{"formula": "tetragonal TaRh2Zn", "sg": "I4/mmm", "case": "(100) slab, thickness t = 6.1 Å", "xc": "HSE06", "calculated electronic band gap [eV]": 0.00}
{"formula": "Ni3Si", "sg": "I4/mmm", "case": "(100) surface, 5.2 Å film", "xc": "HSE03", "calculated electronic band gap [eV]": 0.00, "measured": "bulk Ni3Si (Pm-3m): band gap 0 eV (metallic, no gap)"}
{"formula": "CaMgAu2", "sg": "R-3m", "xc": "r2SCAN+SOC", "calculated electronic band gap [eV]": 0.00}
{"formula": "monoclinic Co4PtNi8", "sg": "C2/m", "case": "(100) slab, thickness t = 11.7 Å", "xc": "HSE12s", "calculated electronic band gap [eV]": 0.00}
{"formula": "cubic RhCoHgGa", "sg": "F-43m", "xc": "SOGGA", "calculated electronic band gap [eV]": 0.00}
{"formula": "orthorhombic Ca2MnO4", "sg": "Pbam", "case": "(010) slab, thickness t = 4.6 Å", "xc": "HSE06", "calculated electronic band gap [eV]": 2.69}
{"formula": "monoclinic CuZrF6", "sg": "C2/m", "case": "(001) slab, thickness t = 12.4 Å", "xc": "PBEsol", "calculated electronic band gap [eV]": 0.00}
{"formula": "CdInGaGeN4", "sg": "I-4", "xc": "vdW-DF2", "remark": "doubtful: the gap is so narrow that the bands may be crossed or inverted", "calculated electronic band gap [eV]": 0.10}
{"formula": "trigonal RbPbTlBr6", "sg": "P312", "case": "(11-20) slab, thickness t = 7.5 Å", "xc": "HSE06", "calculated electronic band gap [eV]": 2.91}
{"formula": "trigonal GaAl2N3", "sg": "P31m", "xc": "HSE06", "calculated electronic band gap [eV]": 4.77, "measured": "GaAl2N3 (alloy, P63mc): band gap 4.87 eV (film, optical transmittance and reflectance)"}
{"formula": "WMo2S6", "sg": "Cm", "case": "sheet, 4 layers", "xc": "r2SCAN+D3(BJ)+SOC", "calculated electronic band gap [eV]": 0.95}
{"formula": "orthorhombic BaRu2Sb2", "sg": "Fmmm", "xc": "r²SCAN", "calculated electronic band gap [eV]": 0.00}
{"formula": "cubic VAl12", "sg": "Im-3", "case": "(001) slab, thickness t = 3.8 Å", "xc": "r²SCAN", "calculated electronic band gap [eV]": 0.00}
{"formula": "orthorhombic Co2ZnSi", "sg": "Cmmm", "xc": "HSE06", "calculated electronic band gap [eV]": 0.00}
{"formula": "orthorhombic CrSeI", "sg": "Pmmn", "case": "atomically thin sheet, 1 monolayer", "xc": "rVV10", "calculated electronic band gap [eV]": 0.33}
{"formula": "tetragonal Ta4RhGa", "sg": "I422", "xc": "HSE06", "calculated electronic band gap [eV]": 0.00}
{"formula": "hexagonal Ta2PdAl3", "sg": "P6_3/mmc", "case": "(10-10) slab, thickness t = 4.5 Å", "xc": "HISS", "calculated electronic band gap [eV]": 0.00}
{"formula": "orthorhombic CsCNSe", "sg": "Pnma", "case": "(010) slab, thickness t = 12.7 Å", "xc": "HSE06", "calculated electronic band gap [eV]": 4.71}
{"formula": "tetragonal Ta4NbW", "sg": "P4/mmm", "case": "(110) slab, thickness t = 6.9 Å", "xc": "LDA", "calculated electronic band gap [eV]": 0.00}
{"formula": "orthorhombic ZrTaAlC", "sg": "Imm2", "xc": "HSE06", "calculated electronic band gap [eV]": 0.00}
{"formula": "Sr2ZnPAs", "sg": "Cmc21", "xc": "HSE06", "calculated electronic band gap [eV]": 1.32}
{"formula": "orthorhombic Zr2IrPtSi2", "sg": "Pmn2_1", "case": "(100) slab, thickness t = 7.8 Å", "xc": "PBEsol", "calculated electronic band gap [eV]": 0.00}
{"formula": "orthorhombic GdSI", "sg": "Pmmn", "case": "atomically thin sheet, N = 2 layers", "xc": "HSEsol", "calculated electronic band gap [eV]": 3.28}
{"formula": "Mg2Cd3S4Se", "sg": "R3m", "case": "(11-20) surface, 8.2 Å film", "xc": "LDA", "calculated electronic band gap [eV]": 2.07}